tetragonal BaSrO₂ (No. 123), (110) surface plane, slab thickness = 5.4 Å by revPBE → surface formation energy 0.36 J m⁻²
monoclinic MgZnO₂ (No. 8), (010) surface plane, slab thickness = 8.3 Å by optB88-vdW (remark: doubtful: it includes the strain energy of another functional's geometry) → surface formation energy 1.51 J m⁻²
hexagonal TaNbC₂ (No. 187), (112̄0) surface plane, slab thickness = 9.2 Å by LDA → surface formation energy 2.65 J m⁻²
L12 HfRh₃, (111) surface plane, slab thickness = 4.5 Å by r²SCAN (remark: doubtful: it includes the strain energy of another functional's geometry) → surface formation energy 2.22 J m⁻²
rhombohedral AgCu₃O₂ (No. 166), (0001) surface plane, slab thickness = 12.3 Å by PBE → surface formation energy 0.17 J m⁻²
orthorhombic MgCoF₄ (No. 65), (010) surface plane, slab thickness = 9.9 Å by CHGNet 0.3.0 (machine-learned potential) → surface formation energy 0.44 J m⁻²
MgO (Pm-3n), (001) surface, 9.4 Å film by revTPSS (remark: doubtful: it includes the strain energy of another functional's geometry) → surface formation energy 2.24 J m⁻²; vs measured: MgO (Fm-3m): surface energy 1.2 J/m² ((001) face, extrapolated to 0 K)
tetragonal InAl₂As₃ (No. 119), (100) surface plane, slab thickness = 4.1 Å by SCAN (remark: doubtful: it includes the strain energy of another functional's geometry) → surface formation energy 0.62 J m⁻²
orthorhombic zinc silicon nitride (No. 33), (010) surface plane, slab thickness = 6.2 Å by MACE-MPA-0 (machine-learned potential) → surface formation energy 2.00 J m⁻²
orthorhombic magnesium silicon nitride (No. 33), (010) surface plane, slab thickness = 13.0 Å by PBE+D3(BJ) (remark: doubtful: it includes the strain energy of another functional's geometry) → surface formation energy 2.43 J m⁻²
rhombohedral Sn₂CGe (No. 160), (112̄0) surface plane, slab thickness = 3.9 Å by PET-OMat-S (machine-learned potential) → surface formation energy 0.45 J m⁻²
B19 TiAu martensite, (110) surface plane, slab thickness = 7.3 Å by r²SCAN (remark: doubtful: it includes the strain energy of another functional's geometry) → surface formation energy 1.65 J m⁻²
fcc platinum, (001) surface plane, slab thickness = 5.9 Å by EAM (force field) → surface formation energy 1.65 J m⁻²; vs measured: Pt (Fm-3m): mean surface energy 2.49 J/m² (by extrapolating the liquid's surface tension to 0 K)
CuPt-ordered Ga₂PAs, (112̄0) surface plane, slab thickness = 7.8 Å by r²SCAN → surface formation energy 0.78 J m⁻²
rhombohedral Si₂CGe (No. 160), (112̄0) surface plane, slab thickness = 10.0 Å by PBE (remark: doubtful: it includes the strain energy of another functional's geometry) → surface formation energy 0.30 J m⁻²
trigonal Al₃PAsSb (No. 156), (112̄0) surface plane, slab thickness = 8.2 Å by MACE-MPA-0 (machine-learned potential) → surface formation energy 0.54 J m⁻²
nisbite (nickel diantimonide), (001) surface plane, slab thickness = 7.8 Å by LDA → surface formation energy 1.26 J m⁻²
Sc5AlN6 (C2/m), (100) surface, 9.4 Å film by PET-OMAD-S+D3(BJ) (machine-learned potential) → surface formation energy 3.45 J m⁻²
orthorhombic CoWP (No. 62), (010) surface plane, slab thickness = 5.6 Å by PET-OMat-S (machine-learned potential) → surface formation energy 2.33 J m⁻²
wurtzite zinc monoxide (No. 186), (101̄0) surface plane, slab thickness = 8.5 Å by MACE-MPA-0 (machine-learned potential) → surface formation energy 0.88 J m⁻²
rhombohedral HgSnCO (No. 160), (112̄0) surface plane, slab thickness = 14.5 Å by WC (remark: doubtful: it includes the strain energy of another functional's geometry) → surface formation energy 1.47 J m⁻²
rock-salt YSb (Fm-3m), (110) surface, 6.5 Å film by PET-OMat-S (machine-learned potential) → surface formation energy 1.06 J m⁻²
rhombohedral elemental bismuth, (101̄1) surface plane, slab thickness = 15.1 Å by BLYP (remark: doubtful: it includes the strain energy of another functional's geometry) → surface formation energy 0.06 J m⁻²; vs measured: Bi (phase not stated): mean surface energy 0.55 J/m² (523 K)
TaVO5 (P21/m), (010) surface, 3.7 Å film by rSCAN (remark: doubtful: it includes the strain energy of another functional's geometry) → surface formation energy 0.59 J m⁻²